First-principles data

Calculations on MoSSe3W in Pmn2_1, #31 with PBE+D3(BJ) yield a formation energy of -0.70 eV per atom.

Calculations on α-MnO4S (spin-polarized, FM) with r2SCAN+rVV10 yield a largest on-site spin moment of 4.597 μB. In experiments on MnO4S (Cmcm), the ordered moment is 4.8 μB (for Mn, 4.2 K, neutron powder diffraction).

With DFT-PBE, we obtain for Ge7Pb4Sn in Cm, #8 a formation energy of 0.23 eV per atom.

With DFT-PBE, we obtain for WB4 in Immm (+1.5% biaxial strain in the (001) plane) a DOS within ~0.2 eV of E_F of 0.087 states/eV per atom.

With MACE-MPA-0 (machine-learned potential), we obtain for MgO2Zn in P4/mmm, #123 a V/N of 10.9 Å³ per atom.

Calculations on WTiC2 in R-3m with DFT-PBE yield a DOS within ~0.2 eV of E_F of 0.318 states/eV per atom and an average band velocity magnitude at E_F of 5.915 10⁵ m/s.

With MACE-MPA-0 (machine-learned potential), we obtain for Ba2NbO6Ti in P4/mmm, #123 a compression modulus of 158 GPa.

With GFN1-xTB (tight binding), we obtain for B2NP in Cmm2, #35 an electron band mass of 0.79 m_0.

With DFT-PBE, we obtain for O8Ti3Zr in C222, #21 (+1% axial strain in the [010] direction) a lattice parameter a of 5.432 Å, a cell length b of 10.13 Å, a length of lattice vector c of 5.439 Å, a density of 4.027 g/cm3, a mean NN distance of 1.954 Å and a shortest Ti–neighbor distance in the first coordination shell of 1.924 Å.

Calculations on GaIn3N4 in P-43m, #215 with DFT-HSE06 yield a calculated lowest direct bandgap of 1.001 eV.

With revPBE, we obtain for AuPdSn2 in P-3m1, #164 (-0.75% axial strain in the [0001] direction) a calculated band gap E_g of 0.00 eV.

Calculations on HfO8W3 in P2/m, #10 with DFT-PBE (remark: without LO-TO splitting) yield an ω_max(Γ) of 729 1/cm.

With DFT-PBE, we obtain for Al2InO6Y in Cm, #8 a direction-averaged hole mass m_h (harmonic mean) of 4.027 m_0.

With DFT-r2SCAN, we obtain for GeSi5 in Pmma, #51 (at 3 GPa) a min. optical phonon freq. at Γ (imag. as negative) of 86.50 1/cm.

With DFT-PBE, we obtain for Ge4Ni3Pt in Pm, #6 a formation energy of -0.34 eV per atom.

Calculations on MoS2Se2W in Pm, #6 with r2SCAN+D3(BJ) yield a lattice parameter a of 5.608 Å, a cell length b of 3.237 Å, a length of lattice vector c of 6.600 Å, a density of 7.253 g/cm3, a mean NN distance of 2.444 Å and a conventional unit-cell parameter β of 106.4 deg.